{"compound": "zinc(II) selenide", "system": "point defect Mn(Zn), 1 in 16", "method": "r2SCAN", "computed widest band gap in the vicinity of the Fermi level [eV]": 1.706, "computed energy gap between occupied and unoccupied states [eV]": 1.706, "measured": "undoped ZnSe (zincblende, F-43m): band gap = 2.7 eV (298 K)"}
{"compound": "TaNbP2", "space_group": "C2", "system": "neutral Ta vacancy (site 2 of 2), 36-atom cell", "method": "BLYP", "computed energy gap between occupied and unoccupied states [eV]": 0.000}
{"compound": "MgBe2P2 (11-20)", "space_group": "P-3m1, no. 164", "system": "7.3 Å film", "method": "r2SCAN", "E_vac − E_VBM [eV]": 5.16}
{"compound": "Rb2MgClBr3", "space_group": "Immm, no. 71", "method": "PET-OMAD-S (machine-learned potential)", "Hill shear modulus [GPa]": 8.89, "Hill-averaged Young's modulus [GPa]": 23.14, "ν (Hill average)": 0.302, "longitudinal wave speed c_L in a polycrystal [km s⁻¹]": 2.985, "shear sound speed (polycrystalline) [km s⁻¹]": 1.590, "elastic Debye temperature θ_D [K]": 167.1}
{"compound": "Ga3AlNAs3", "space_group": "Pm, no. 6", "system": "point defect Al(Ga)⁰ (site 3 of 3), 32-atom cell", "method": "vdW-DF2", "computed energy gap between occupied and unoccupied states [eV]": 0.000}
{"compound": "NaLiBeGeSe4", "space_group": "I-4, no. 82", "method": "r2SCAN", "volume [Å³ per atom]": 23.1}
{"compound": "Si11C3", "space_group": "Cm", "system": "Sb substituting for Si (site 7 of 11), 1 in 33", "method": "r2SCAN+SOC", "electronic density of states near the Fermi level (within about 0.4 eV) [states/eV per atom]": 0.141}
{"compound": "boron monoselenide", "space_group": "P-3m1, no. 164", "system": "sheet, 1 layer", "method": "HSEsol", "remark": "doubtful", "electron band mass [m0]": 0.28}
{"compound": "vanadium monoxide (11-20)", "space_group": "R-3m, no. 166", "system": "6.6 Å film", "method": "HSE06", "computed E_gap [eV]": 0.00}
{"compound": "CaMnIrGe2 (100)", "space_group": "I-4m2, no. 119", "system": "8.0 Å film", "method": "HSE06", "computed E_gap [eV]": 0.00}
{"compound": "neodymium oxysulfide", "space_group": "P-3m1, no. 164", "method": "PBEsol", "net spin moment [μ_B/atom]": 1.20}
{"compound": "InSnGaTe3", "space_group": "Fmm2", "method": "r2SCAN+SOC", "electronic density of states near the Fermi level (within about 0.4 eV) [states/eV per atom]": 0.406}
{"compound": "zirconium trisulfide", "space_group": "P2_1/m, no. 11", "method": "HSE06+D3(BJ)", "computed widest band gap in the vicinity of the Fermi level [eV]": 1.876, "computed energy gap between occupied and unoccupied states [eV]": 1.876, "measured": "band gap = 1.91 eV"}
{"compound": "PuOI", "space_group": "P4/nmm", "system": "sheet, 1 layer", "method": "LDA", "largest local magnetic moment (spin contribution) [μ_B]": 4.646}
{"compound": "Na5GaGe2", "space_group": "P2_1/m, no. 11", "system": "point defect Ga(Na)⁰ (12-fold site), 32-atom cell, from the pure elements", "method": "SevenNet-0+D3(BJ) (machine-learned potential)", "formation energy E_f [eV]": -0.24}
{"compound": "Au4Ag5InSn2", "space_group": "P3m1, no. 156", "system": "point defect Ag(In)⁰, 48-atom cell", "method": "r2SCAN", "electronic density of states near the Fermi level (within about 0.4 eV) [states/eV per atom]": 0.304}
{"compound": "copper metasilicate", "space_group": "Pmma, no. 51", "system": "substitutional vanadium impurity at the Cu site, 25% V", "method": "M05", "remark": "not the ground state; doubtful", "computed widest band gap in the vicinity of the Fermi level [eV]": 1.474, "measured": "undoped CuSiO3 (dehydrated dioptase, R-3): band gap = 3.52 eV (powder, 300 K, UV-VIS reflectance)"}
{"compound": "Ga6Se5S", "system": "sheet", "method": "r2SCAN", "lattice parameter a [angstrom]": 3.741, "unit-cell parameter b [angstrom]": 19.42, "separation of the outermost nuclei along the surface normal [angstrom]": 4.796}
{"compound": "Nb6Mo5Cu (001)", "space_group": "Immm, no. 71", "system": "13.5 Å film", "method": "PET-OMat-S (machine-learned potential)", "surface energy per unit area [J m⁻²]": 2.57}
{"compound": "Zn2Al3InSi2N8", "space_group": "C2, no. 5", "method": "r2SCAN", "remark": "doubtful", "hole effective mass m_h* harmonically averaged over directions [m0]": 1.771}
{"compound": "MnRh2Al", "space_group": "Fm-3m", "system": "(110) surface, 8.4 Å film", "method": "LDA", "net spin moment [μ_B/atom]": 1.05}
{"compound": "HgZnS2", "system": "(110) film, about 8 Å thick (on the ordered crystal's own axes), with Se for the outermost S", "method": "vdW-DF2", "electron affinity (EA) [eV]": 4.69}
{"compound": "Ga2Al3As3Sb2", "space_group": "Imm2", "system": "(100) surface, 8.3 Å film", "method": "HSE06", "computed direct band gap [eV]": 1.485}
{"compound": "MgZrTa2O8", "space_group": "P2, no. 3", "method": "HSE06", "computed widest band gap in the vicinity of the Fermi level [eV]": 5.452, "computed energy gap between occupied and unoccupied states [eV]": 5.452}
{"compound": "CsNaPH (11-20)", "space_group": "P3m1, no. 156", "system": "5.1 Å film", "method": "rMS-RPBEl", "electron affinity (EA) [eV]": 1.10}
{"compound": "In2Ga3Al3N8", "space_group": "R3m, no. 160", "method": "AM05", "remark": "doubtful: it includes the strain energy of another functional's geometry", "heat of formation [eV per atom]": -0.51}
{"compound": "ZrNb2N", "space_group": "P4/nmm", "system": "(100) surface, 8.2 Å film", "method": "PBEsol", "electronic density of states near the Fermi level (within about 0.2 eV) [states/eV per atom]": 0.863}
{"compound": "BaMnS2O8", "space_group": "P321, no. 150", "system": "point defect V(O)⁰ (3-fold site), 36-atom cell, from the pure elements", "method": "HSE06", "remark": "doubtful: it includes the strain energy of another functional's geometry", "formation energy E_f [eV]": 2.81}
{"compound": "IrIn2O6 (001)", "space_group": "P4_2/mnm, no. 136", "system": "9.8 Å film", "method": "r2SCAN", "average distance from each atom to its closest neighbor [angstrom]": 1.963, "geometric slab thickness excluding atomic radii [angstrom]": 7.877, "minimum distance between any two atoms [angstrom]": 1.911}
{"compound": "CoTi2Ge2", "space_group": "P4/mbm", "method": "PET-OMat-S (machine-learned potential)", "C44 [GPa]": 98.56, "ν (Hill average)": 0.256, "longitudinal wave speed c_L in a polycrystal [km s⁻¹]": 6.229, "shear sound speed (polycrystalline) [km s⁻¹]": 3.567, "elastic Debye temperature θ_D [K]": 479.2}
{"compound": "Ba2LaRuO6", "space_group": "P-1", "system": "Sr substituting for La, 1 in 4", "method": "PBEsol", "remark": "not the ground state", "net magnetic moment of the simulation cell (spin only) [μ_B]": 11, "largest local magnetic moment (spin contribution) [μ_B]": 1.509}
{"compound": "9R-barium ruthenate", "space_group": "R-3m, no. 166", "system": "point defect Bi(Ba) (site 2 of 2), 1 in 6", "method": "PBEsol", "substitutional energy [eV]": 4.72}